## Pd5Sr in P6/mmm
PET-OMAD-S (machine-learned potential) results
volume per atom: 18.1 Å3/atom
measured: volume 18.66 Å³/atom (diffraction)

## GeTi in Fm-3m
GGA-PBE results
average DOS within approximately ±0.2 eV of the Fermi level: 0.320 states/eV per atom
average Fermi velocity: 3.498 10⁵ m/s
directionally averaged bare plasma frequency: 2.310 eV
orientation-averaged ρλ product: 34.68 10⁻¹⁶ Ω m²

## magnetite (Fe3O4) in Fd-3m, -2.4% biaxial strain in the (001) plane
SevenNet-0 (machine-learned potential) results
remark: not the ground state
elastic strain energy: 5.211 meV per atom
average in-plane normal stress (+ tensile, − compressive): -3.215 GPa

## CaPt5 in P6/mmm
GGA-PBE results
volume per atom: 18.5 Å3/atom

## ordered Hg0.5Cd0.5Se in P3m1, +1.5% shear strain between [1-100] and [0001]
Stillinger-Weber (force field) results
remark: without LO-TO splitting
ω_max(Γ): 249 1/cm

## Ba4O10Ti3 in Cmce, -2.25% uniaxial strain along [010]
rigid-ion Morse (force field) results
volume per atom: 13.7 Å3/atom

## In2LaN3 in P-3m1, P-3m1 order with 17% unlike pairs
r2SCAN+SOC results
volume per atom: 14.5 Å3/atom

## Hf3Ni2Si3 in Cmcm
r²SCAN results
volume per atom: 15.1 Å3/atom
measured: volume 15.35 Å³/atom (diffraction)

## Sr2GaMnO5F in Pmmm
MACE-MPA-0 (machine-learned potential) results
remark: not the ground state
volume per atom: 12.0 Å3/atom

## PbSc4Zn in P-6m2
SevenNet-0 (machine-learned potential) results
frequency of the lowest Γ-point optical mode (negative values denote imaginary frequencies): 29.64 1/cm

## Au4FN in P-43m
PET-MAD-S 1.6 (machine-learned potential) results
volume per atom: 18.7 Å3/atom

## NbTi3Si4 in Pmmm, -2.4% biaxial strain in the (001) plane
PET-OMat-S (machine-learned potential) results
elastic strain energy: 11.33 meV per atom
average in-plane normal stress (+ tensile, − compressive): -5.013 GPa

## Sn2GePb in Pmm2, +2.4% shear strain between [010] and [001]
PET-OMAD-S (machine-learned potential) results
elastic strain energy: 1.233 meV per atom
tangential stress: 0.511 GPa

## Ge2Ni3RuSi2 in Pm
MACE-MPA-0 (machine-learned potential) results
frequency of the lowest Γ-point optical mode (negative values denote imaginary frequencies): 110.4 1/cm

## tausonite (O3SrTi), -1% uniaxial strain along [110]
GGA-PBEsol results
volume per atom: 11.8 Å3/atom
measured: unstrained O3SrTi (Pm-3m): volume 11.91 Å³/atom (diffraction)

## Ca2Hg3Sn in R-3m
PBE+D3(BJ) results
volume per atom: 25.9 Å3/atom